We ran HSE03 on TiMnIrRu [P42/mmc] (remark: doubtful: it includes the strain energy of another functional's geometry) and found that its energy relative to the ordered F-43m structure is -8.835 meV per atom.
When Y2Pd4In3 [P-3m1, No. 164] is calculated with LDA (VWN), the DOS near EF (about ±0.2 eV) is 0.466 states/eV per atom.
We ran r2SCAN on TaNO [C2/m] (+0.8% biaxial strain in the (100) plane) and found that its electron effective mass m* is 1.22 m_0.
We ran PBEsol on NiGe4 [P3121, No. 152] (ε_biax = +1% in the (0001) plane) and found that its volume per atom is 16.6 Å3/atom.
When Ag2InGaTe4 [I-42m, No. 121] is calculated with r2SCAN, the incompressibility is 44 GPa.
When Cd5S2Se2Te [P1, No. 1] is calculated with PBEsol, the density ρ is 6.752 g/cc, the nearest-neighbor distance averaged over all atoms is 2.669 Å, the unit-cell edge length a is 6.959 Å, the length of lattice vector b is 7.891 Å and the lattice constant c is 8.932 Å.
We ran r2SCAN on Zr4FeIr3 [I4/mmm, No. 139] and found that its aggregate shear-wave velocity VS is 2.042 km s⁻¹ and its elastic Debye temperature θD is 263.7 K.
We ran r2SCAN on C40 chromium disilicide (ε_biax = +0.75% in the (0001) plane) and found that its volume per atom is 11.7 Å3/atom. Experiment gives unstrained CrSi2 (P6422) a volume of 12.02 Å³/atom (diffraction).
We ran HSE06 on FrCrSe2 [R-3m, No. 166] and found that its calculated energy gap is 1.47 eV.
We ran PBEsol on Mn4SnC2As [P-6m2, No. 187] (cell parameters taken from Mn4GeC2As) and found that its DOS near EF (about ±0.2 eV) is 0.623 states/eV per atom, its spin polarization near EF is -23.81 %, its max. atomic spin moment ms is 1.809 Bohr magnetons, its magnetocrystalline anisotropy energy (MAE, easy axis positive) is -0.022 meV per atom, its K_MCA (> 0 for an easy axis) is -0.325 MJ/m³ and its mL (most magnetic element) is 0.004 Bohr magnetons.
We ran PET-OMAD-S (machine-learned potential) on InGa3PAs2Sb [P1, No. 1] (remark: without LO-TO splitting) and found that its maximum zone-center phonon frequency (no LO-TO splitting) is 332 cm^-1.
When FePtGa2 [P4/mmm] is calculated with r2SCAN (remark: doubtful: it relaxed to a cell whose proportions differ from the given one's by over 8%), the DOS near EF (about ±0.2 eV) is 0.417 states/eV per atom, the Fermi-surface average of vF is 5.343 10⁵ m/s, the spin polarization near EF is -4.23 % and the max. atomic spin moment ms is 2.441 Bohr magnetons.
When YCo2In [Pmma, No. 51] is calculated with AM05 (remark: doubtful: it includes the strain energy of another functional's geometry), the E_f is -0.23 eV per atom.
We ran r2SCAN on PuAl3 [R-3m] (+3.6% uniaxial strain along [11-20]) (remark: not the ground state) and found that its DOS near EF (about ±0.4 eV) is 0.868 states/eV per atom, its spin polarization near EF is 53.99 % and its max. atomic spin moment ms is 5.025 Bohr magnetons.
We ran MN12-SX on ScPt7 [Fm-3m] and found that its calculated energy gap is 0.00 eV.
When MnAg5 [Cmmm] is calculated with PBEsol, the frequency of the lowest Γ-point optical mode (negative values denote imaginary frequencies) is 99.93 cm^-1.